Calculated properties

r2SCAN+U predicts that tetragonal GdO₆Ra₂W (space group No. 139) has a total magnetic moment per atom of 0.00 Bohr magnetons per atom.
r2SCAN+rVV10 predicts that trigonal PtS₆Sn₂ (space group No. 162) has a total magnetic moment per atom of 0.00 Bohr magnetons per atom.
r2SCAN+D4 predicts that trigonal BiCuP₂Se₆ (space group No. 163) has a total magnetic moment per atom of 0.00 Bohr magnetons per atom.
PBE gives monoclinic FeO₈Ta₂Ti (space group No. 3) a total magnetic moment per atom of 0.00 Bohr magnetons per atom.
r2SCAN+rVV10 gives trigonal Mn₅P₂Se₂ (space group No. 164) a total magnetic moment per atom of 0.00 Bohr magnetons per atom.
r2SCAN+rVV10 predicts that monoclinic BrInTe (space group No. 14) has a total magnetic moment per atom of 0.00 Bohr magnetons per atom.
r2SCAN+D4 predicts that monoclinic BiI₃Sc₂Se₃ (space group No. 11) has a total magnetic moment per atom of 0.00 Bohr magnetons per atom.
r2SCAN gives trigonal BaCuNa (space group No. 164) a total magnetic moment per atom of 0.00 Bohr magnetons per atom.
PBE0 predicts that RbLiSO4 (space group Pna21) has a total magnetic moment per atom of 0.00 Bohr magnetons per atom.
r2SCAN gives cubic As₄Gd₃Lu (space group No. 221) a total magnetic moment per atom of 0.00 Bohr magnetons per atom.
HSEsol predicts that triclinic Cs₂LiNbS₄ (space group No. 2) has a total magnetic moment per atom of 0.00 Bohr magnetons per atom.
r2SCAN predicts that rhombohedral Ba₂Nb₂O₈Sr (space group No. 166) has a total magnetic moment per atom of 0.00 Bohr magnetons per atom.
r2SCAN+rVV10 predicts that rhombohedral Al₃PS₃ (space group No. 166) has a total magnetic moment per atom of 0.00 Bohr magnetons per atom.
PBE gives FeVO3(TeO3) (space group Pm) a total magnetic moment per atom of 0.00 Bohr magnetons per atom.
In experiments on EuFe2As2 (Fmmm), the saturation moment per atom is 1.4 μB (in a saturating field, along c, 2 K, SQUID magnetometry). PBE predicts that EuFe2As2 (space group I4/mmm) has a total magnetic moment per atom of 1.37 Bohr magnetons per atom.
r2SCAN gives monoclinic Cd₂Co₂Hf₄In₃ (space group No. 10) a total magnetic moment per atom of 0.00 Bohr magnetons per atom.
r2SCAN predicts that Ti2Os4GaAs (space group P4/mmm) has a total magnetic moment per atom of 0.00 Bohr magnetons per atom.
r2SCAN gives tetragonal La₂O₃Se₂V₂ (space group No. 139) a total magnetic moment per atom of 0.00 Bohr magnetons per atom.
r2SCAN gives NbV2Al (space group Fm-3m) a total magnetic moment per atom of 0.00 Bohr magnetons per atom.
PBE gives orthorhombic MnNb₃O₆ (space group No. 71) a total magnetic moment per atom of 0.00 Bohr magnetons per atom.
r2SCAN predicts that hexagonal Be₅Pt (space group No. 186) has a total magnetic moment per atom of 0.00 Bohr magnetons per atom.
r2SCAN predicts that tetragonal BeFeK₂O₄ (space group No. 82) has a total magnetic moment per atom of 0.00 Bohr magnetons per atom.
r2SCAN gives orthorhombic AlOsU (space group No. 63) a total magnetic moment per atom of 0.57 Bohr magnetons per atom.
r2SCAN+D4 gives dehydroxylated pyrophyllite (Al₂O₁₁Si₄) a total magnetic moment per atom of 0.00 Bohr magnetons per atom.
r2SCAN+rVV10 predicts that hexagonal Cs₂I₆Ni (space group No. 186) has a total magnetic moment per atom of 0.00 Bohr magnetons per atom.
PBE gives Li2CdGeO4 (space group Pmn21) a total magnetic moment per atom of 0.00 Bohr magnetons per atom.
r2SCAN gives tetragonal BIr₂NiSc (space group No. 127) a total magnetic moment per atom of 0.19 Bohr magnetons per atom.
PBE predicts that tetragonal BaFPRu (space group No. 129) has a total magnetic moment per atom of 0.00 Bohr magnetons per atom.
r2SCAN+rVV10 predicts that triclinic CaMgP₂Se₆ (space group No. 2) has a total magnetic moment per atom of 0.00 Bohr magnetons per atom.
r2SCAN predicts that tetragonal Ba₂Ge₂MgZn (space group No. 115) has a total magnetic moment per atom of 0.00 Bohr magnetons per atom.
r2SCAN predicts that Fe3RhO6 (space group Pna21) has a total magnetic moment per atom of 0.00 Bohr magnetons per atom.
HSE06 predicts that CuAu-ordered copper indium sulfide has a total magnetic moment per atom of 0.00 Bohr magnetons per atom.